Simulation summary

WC predicts that cubic Ta1 Ti1 (Pm-3m) (remark: doubtful: it includes the strain energy of another functional's geometry) has an energy relative to the P-6m2 structure of -51.09 meV/atom. GW (G0W0@PBE) gives B3 BeS (uniaxial [001] strain of +1.5%) a calculated band gap of 4.52 eV. In the lab, unstrained BeS (F-43m) shows a band gap of 5.5 eV. PET-OMat-S (machine-learned potential) gives cubic Al1 In1 Pt1 (F-43m) (+3.6% biaxial strain parallel to (001), zero out-of-plane strain) (remark: without LO-TO splitting) a highest zone-center phonon of 182 cm⁻¹. DFT-PBEsol gives hexagonal Re1 Ru3 (P6_3/mmc) (ε_biax = +0.75% in the (10-10) plane) a lattice constant c of 4.315 Å, a density of 14.80 g/cm³, a mean distance to the nearest neighbour of 2.662 Å, a shortest distance from Ru to its first shell of neighbours of 2.660 Å, a longest distance from Ru to its first shell of neighbours of 2.736 Å and a strain normal to the (10-10) plane of -0.482 %. MACE-MPA-0 (machine-learned potential) gives tetragonal Ag1 Zn1 (P4/mmm) (input structure: Cmmm, No. 65) (remark: doubtful) a bulk modulus of 87 GPa. DFT-PBEsol gives AlSb (R-3m) (at 4 GPa) a lowest optical phonon at the zone centre (negative if imaginary) of 74.80 cm⁻¹. DFT-PBEsol gives TaNb2VO10 (Pm) (-0.75% biaxial strain in the (001) plane) a volume of 13.3 Å³ per atom. B3LYP predicts that cubic BN (ε_biax = +3% in the (111) plane) has a calculated smallest direct gap of 10.34 eV. In the lab, BN (hexagonal (h-BN), P63/mmc) shows a smallest direct gap of 6.4 eV (film, 300 K, photocurrent spectroscopy). DFT-PBE gives rhombohedral Ge1 Se2 Sn1 (R-3m) (uniaxial [1-100] strain of +1.5%) a volume of 25.4 Å³ per atom. DFT-PBEsol gives hexagonal Co1 Cu1 (P-6m2) a magnetic moment of 0.78 μB per atom. DFT (LDA) gives monoclinic Ge1 S8 Sn3 (P2/m) (remark: doubtful) an electron effective mass of 0.47 electron masses. DFT (LDA) gives hexagonal Te1 Zn1 (P6_422) a bulk modulus of 61 GPa. In the lab, Te1 Zn1 (zincblende, F-43m) shows a bulk modulus of 51 GPa. DFT-PBE gives orthorhombic Si4 Ti1 V1 (F222) (ε_biax = -1.2% in the (100) plane) a volume of 13.2 Å³ per atom. SevenNet-l3i5 (machine-learned potential) gives orthorhombic O8 V1 W1 Zr2 (Cmmm) a volume of 12.4 Å³ per atom. rVV10 predicts that trigonal Ge2 Lu2 O5 (P-3m1) has a volume of 14.5 Å³ per atom. PBE+U gives orthorhombic Cr1 Fe1 O4 V1 (Imma) a largest spin moment on one atom of 3.720 μB. DFT (LDA) gives rhombohedral Ba1 Pb3 (R-3m) (uniaxial [0001] strain of +1%) a mean transverse strain of -0.283 %. DFT-PBE predicts that trigonal Cd1 Hg1 S1 Te1 (P3m1) (uniaxial [0001] strain of +1%) has a lattice constant a of 4.444 Å, a lattice constant c of 7.358 Å, a density of 6.236 g/cm³, a mean distance to the nearest neighbour of 2.652 Å, a shortest distance from Cd to its first shell of neighbours of 2.557 Å and a longest distance from Cd to its first shell of neighbours of 2.808 Å. GW (G0W0@PBE) predicts that tetragonal Hf1 O4 Zr1 (P-4m2) (+3.6% axial strain along [001] at fixed cross-section) has a calculated band gap of 5.99 eV. AM05 predicts that trigonal Mo1 N2 Nb1 (P-3m1) has a volume of 10.2 Å³ per atom. DFT-r2SCAN predicts that K3AgCr2O8 (P-3m1) (remark: doubtful: it includes the strain energy of another functional's geometry) has a formation energy of -1.86 eV per atom. AM05 gives hexagonal Cu1 Ge1 (P6/mmm) a density of states within about 0.2 eV of the Fermi level of 0.392 states/eV per atom. r²SCAN+rVV10 gives hexagonal As2 Ni6 P1 (P-6) (ε_biax = +0.75% in the (0001) plane) a mean in-plane stress, positive in tension of 1.647 GPa. vdW-DF2 predicts that FeO2 (Fd-3m) has a calculated band gap of 0.00 eV.